Simulation summary

Cd₂BiTaO₆ in R3̄, (0001) plane strained biaxially by -3%, remaining dimensions unchanged | PBE | average in-plane stress (tensile positive) -13.11 GPa
SbO2 in P42/mnm | PW91 | mean atomic volume 15 Å^3/atom; vs experimental value: SbO2 (Pna21): volume = 12.83 Å³/atom (diffraction)
Na2S in Pnma | MACE-MPA-0+D3(BJ) (machine-learned potential) | total-energy difference E − E_Fm3̄m 20.22 meV atom⁻¹
ZnGeN₂ (zinc germanium dinitride) in P2₁/c | PET-MAD-S 1.6 (machine-learned potential) | mean atomic volume 12 Å^3/atom; vs experimental value: ZnGeN2 (Pna21): volume = 11.40 Å³/atom (diffraction)
Cd₂SeS in P4/mmm | vdW-DF (remark: doubtful) | electronic DOS in a window of about ±0.4 eV centered on the Fermi energy 0.113 states/eV per atom
rock-salt silver(I) bromide | r²SCAN | cell length a 5.785 Å | density ρ 6.443 g cm⁻³ | average nearest-neighbor distance 2.892 Å; vs experimental value: a = 5.77 Å (sodium chloride structure, 298 K), density = 6.47 g/cm³ (face centered cubic)
Ti2P4Te in P-6m2 | PET-OMAD-S (machine-learned potential) | modulus of rigidity (Hill average) 11.61 GPa | isotropic Young's modulus in the Voigt–Reuss–Hill (VRH) scheme 33.08 GPa | elastic modulus C11 101.0 GPa | elastic modulus C12 93.24 GPa | elastic modulus C13 17.08 GPa | elastic modulus C33 198.1 GPa
Sc₃AlO₆ in Cm, pressurized to 4 GPa | PBE | calculated electronic band gap 4.2 eV
GaAl in R3̄m, (0001) plane strained biaxially by -3%, remaining dimensions unchanged | PBE+D4 (remark: doubtful: the k-mesh, or the interpolation on it, may be too coarse) | total energy per atom referenced to zero strain 16.72 meV atom⁻¹ | average in-plane stress (tensile positive) -5.433 GPa
Cs₂LiAlH₆ in Fm3̄m | revPBE | E_f -0.1 eV/atom
Mn₂PCl in P3m1 | PET-OMat-S (machine-learned potential) (remark: not the ground state; doubtful: it relaxed to a cell whose proportions differ from the given one's by over 8%) | bulk modulus 22 GPa
FeCoB₂ in Pmn2₁ | PBE | net magnetization 0.3 Bohr magnetons per atom